First-principles data

Q: What does DFT (r2SCAN) give for Si8CGe7 in C2 (+0.75% biaxial strain in the (001) plane)?
A: The lattice constant a is 12.11 Å, the lattice constant b is 5.428 Å, the lattice constant c is 10.75 Å, the density is 3.917 g/cm³, the mean distance to the nearest neighbour is 2.250 Å and the shortest distance from Si to its first shell of neighbours is 1.976 Å.

Task: estimate the PBE+D3(BJ) result for AgCl₄Sb in C2/m, monoclinic.
Answer: lattice constant a 11.83 Å, lattice constant b 3.943 Å, lattice constant c 6.990 Å, density 3.834 g/cm³, mean distance to the nearest neighbour 2.672 Å and β of the conventional cell 99.36 °

Task: estimate the PBE+U result for NaLiNi2F7 in C2/m.
Answer: lattice constant a 12.60 Å, lattice constant b 7.099 Å, lattice constant c 7.529 Å and β of the conventional cell 126.5 °

Task: estimate the DFT (PBEsol) result for AgCoCu in P3m1, trigonal.
Answer: lattice constant a 2.639 Å, lattice constant c 6.454 Å, density 9.829 g/cm³, mean distance to the nearest neighbour 2.532 Å, shortest distance from Ag to its first shell of neighbours 2.639 Å and longest distance from Ag to its first shell of neighbours 2.718 Å

Q: What does DFT (PBEsol) give for MnFePd3Ni3 in Pmmm?
A: The lattice constant a is 3.659 Å, the lattice constant b is 3.695 Å, the lattice constant c is 7.416 Å, the density is 10.04 g/cm³, the mean distance to the nearest neighbour is 2.544 Å and the shortest distance from Pd to its first shell of neighbours is 2.538 Å.

Q: What does DFT-LDA give for BaKO₆Ti₂ in P4/mmm, tetragonal?
A: The lattice constant a is 3.911 Å, the lattice constant c is 7.869 Å, the density is 5.078 g/cm³, the mean distance to the nearest neighbour is 2.108 Å, the shortest distance from K to its first shell of neighbours is 2.766 Å and the longest distance from K to its first shell of neighbours is 2.777 Å.

Task: estimate the DFT (PBE) result for AgAl3 in P-6m2.
Answer: lattice constant a 2.900 Å, lattice constant c 9.252 Å, density 4.654 g/cm³ and mean distance to the nearest neighbour 2.843 Å

Task: estimate the DFT (PBEsol) result for Be₄GaRe in F-43m, cubic.
Answer: lattice constant a 6.170 Å, density 8.257 g/cm³, mean distance to the nearest neighbour 2.272 Å, shortest distance from Re to its first shell of neighbours 2.552 Å and longest distance from Re to its first shell of neighbours 2.672 Å

Task: estimate the PBE+D3(BJ) result for Se2S in C2.
Answer: lattice constant a 6.895 Å, lattice constant b 4.241 Å, lattice constant c 4.901 Å, density 4.404 g/cm³, mean distance to the nearest neighbour 2.269 Å and β of the conventional cell 91.24 °

Task: estimate the DFT (r2SCAN) result for alpha-MgO₄S.
Answer: lattice constant a 5.171 Å, lattice constant b 7.874 Å, lattice constant c 6.426 Å, density 3.055 g/cm³, mean distance to the nearest neighbour 1.558 Å and shortest distance from Mg to its first shell of neighbours 2.003 Å
Measurements on MgO4S (Cmcm) find a = 5.175, b = 7.876, c = 6.495 Å (300 K, neutron powder diffraction, on the paper's own axes) and a density of 2.93 g/cm³.

Task: estimate the DFT (PBEsol) result for ScAlO3 in R3.
Answer: lattice constant a 5.053 Å, lattice constant c 27.13 Å, density 3.984 g/cm³, mean distance to the nearest neighbour 1.933 Å and shortest distance from Al to another atom 1.878 Å
Measurements on ScAlO3 (perovskite, Pnma) find a density of 4.28 g/cm³.

Task: estimate the DFT (PBE) result for Cr₁₆ErP₄Y₃ in P6/mmm, hexagonal.
Answer: lattice constant a 5.128 Å and lattice constant c 15.30 Å

Q: What does DFT (PBEsol) give for GaS₃Sb in R3c, rhombohedral (under 0.5 GPa)?
A: The lattice constant a is 6.628 Å, the lattice constant c is 16.86 Å, the density is 4.470 g/cm³ and the mean distance to the nearest neighbour is 2.416 Å.

Q: What does DFT (PBEsol) give for Ba₂In₂O₅ in Ima2, orthorhombic?
A: The lattice constant a is 16.53 Å, the lattice constant b is 6.141 Å, the lattice constant c is 5.959 Å, the density is 6.417 g/cm³, the mean distance to the nearest neighbour is 2.210 Å and the shortest distance from In to its first shell of neighbours is 2.044 Å.
When it is measured, a = 16.754, b = 6.105, c = 5.973 Å (diffraction, on the paper's own axes).

Task: estimate the DFT (PBEsol) result for rutile O₂Sn in P4₂/mnm, tetragonal (ε_[001] = -1%, uniaxial).
Answer: lattice constant a 4.791 Å, lattice constant c 3.184 Å, density 6.848 g/cm³, mean distance to the nearest neighbour 2.065 Å, shortest distance from Sn to its first shell of neighbours 2.065 Å and longest distance from Sn to its first shell of neighbours 2.072 Å
When unstrained O2Sn (P42/mnm) is measured, a = 4.74 Å. When unstrained O2Sn (cassiterite, P42/mnm) is measured, the density is 6.95 g/cm³ (single crystal).

Task: estimate the DFT (PBE) result for Al₆CoRh₃Ru₂ in Pmmm, orthorhombic (ε_[001] = -2%, uniaxial).
Answer: lattice constant a 3.018 Å, lattice constant b 4.219 Å, lattice constant c 12.35 Å, density 7.727 g/cm³, mean distance to the nearest neighbour 2.535 Å and shortest distance from Rh to its first shell of neighbours 2.494 Å

Task: estimate the PBE+U result for CdEuZn₁₀ in I4₁/amd, tetragonal.
Answer: lattice constant a 10.86 Å and lattice constant c 6.954 Å

Task: estimate the DFT (PBEsol) result for AsIn₃P₂ in Cc, monoclinic.
Answer: lattice constant a 7.283 Å, lattice constant b 12.62 Å, lattice constant c 7.281 Å, density 5.066 g/cm³, mean distance to the nearest neighbour 2.559 Å and β of the conventional cell 109.4 °

Task: estimate the DFT (PBEsol) result for Mg₆S₄SeTe in P3, trigonal ((0001) plane strained biaxially by -2.4%).
Answer: lattice constant a 7.006 Å, lattice constant c 6.789 Å, density 2.766 g/cm³, mean distance to the nearest neighbour 2.461 Å, shortest distance from Te to its first shell of neighbours 2.715 Å and longest distance from Te to its first shell of neighbours 2.785 Å

Q: What does DFT (PBEsol) give for Rb2MgZnH6 in Fm-3m?
A: The lattice constant a is 7.954 Å, the density is 3.520 g/cm³ and the mean distance to the nearest neighbour is 2.103 Å.

Q: What does DFT-LDA give for CoMo₂ in Fm-3m, cubic?
A: The lattice constant a is 5.633 Å, the density is 9.320 g/cm³ and the mean distance to the nearest neighbour is 2.439 Å.

Q: What does DFT (PBEsol) give for Br₃Cl₃Cs₂Pb₂ in P-4m2, tetragonal?
A: The lattice constant a is 5.748 Å, the lattice constant c is 11.49 Å, the density is 4.488 g/cm³, the mean distance to the nearest neighbour is 3.086 Å, the shortest distance from Cs to its first shell of neighbours is 3.973 Å and the longest distance from Cs to its first shell of neighbours is 4.157 Å.

Q: What does DFT (PBE) give for tetragonal O₃PbTi in P4mm, tetragonal ((110) plane strained biaxially by -2%)?
A: The lattice constant a is 3.816 Å, the lattice constant c is 4.659 Å, the density is 7.420 g/cm³, the mean distance to the nearest neighbour is 1.988 Å, the shortest distance from O to its first shell of neighbours is 1.750 Å and the longest distance from O to its first shell of neighbours is 1.973 Å.
In experiments on unstrained O3PbTi (tetragonal perovskite type, P4mm), a = 3.896, c = 4.136 Å. In experiments on unstrained O3PbTi (tetragonal, P4mm), the density is 7.999 g/cm³ (single crystal).

Q: What does DFT (PBE) give for ErFePrSi₂ in C2/m, monoclinic?
A: The lattice constant a is 11.06 Å, the lattice constant b is 4.160 Å, the lattice constant c is 10.13 Å and the β of the conventional cell is 120.9 °.